Crystal; Space group; Case; Method; Remark; Result; measured
TiVO4; No. 113; -; GGA-PBEsol; -; net magnetization 0.17 μB per atom; -
AgAu3In; No. 2; fixed AgCu3In cell; r2SCAN meta-GGA; doubtful; density of states N(E) averaged over approximately EF ± 0.2 eV 0.225 states/eV per atom; -
hcp Ar; P63/mmc; at 2 GPa; r²SCAN+rVV10; -; reciprocal of the direction-averaged inverse hole effective mass 1.926 mₑ; -
Cu2Al5; No. 139; -2.25% isotropic strain within the (100) plane; v2-sregTM; -; density of states N(E) averaged over approximately EF ± 0.2 eV 0.351 states/eV per atom; -
Fe3PtPd2Ni2; No. 38; +1% isotropic strain within the (010) plane; EV93; -; "density of states N(E) averaged over approximately EF ± 0.2 eV 0.754 states/eV per atom; spin polarization near EF -61.95 %; largest on-site spin moment 3.079 Bohr magnetons"; -
MoPt3Co2; P-6m2; -; EAM (force field); -; "polycrystalline shear modulus in the Voigt-Reuss-Hill approximation 50.30 GPa; aggregate Young's modulus Y (VRH) 140.8 GPa; elastic constant C11 326.1 GPa; elastic constant C12 224.5 GPa; elastic constant C13 173.5 GPa; elastic constant C33 314.8 GPa"; -
Pb4Sn3S7; No. 44; -; HSE06 hybrid DFT; -; formation energy -0.47 eV per atom; -
MnFe3Te4; No. 111; -; AM05; doubtful: it includes the strain energy of another functional's geometry; formation energy 0.10 eV per atom; -
YMn2Co2; No. 139; -1% isotropic strain within the (110) plane; r2SCAN meta-GGA; doubtful; calculated bandgap 0.00 eV; -
Pb2ZnHgTe4; No. 10; under an applied pressure of 3 GPa; GGA-PBEsol; -; volume per atom 27.4 Å3/atom; -
orthorhombic cesium lead tribromide; -; -; SevenNet-0 (machine-learned potential); -; volume per atom 40.8 Å3/atom; volume = 39.83 Å³/atom (diffraction)
RuAg; No. 221; -; PBEsol+DMFT; -; "largest long-lived d-shell local moment in the paramagnetic state 0.534 Bohr magnetons; largest instantaneous d-shell magnetic moment 1.697 Bohr magnetons; quasiparticle mass enhancement 1.505"; -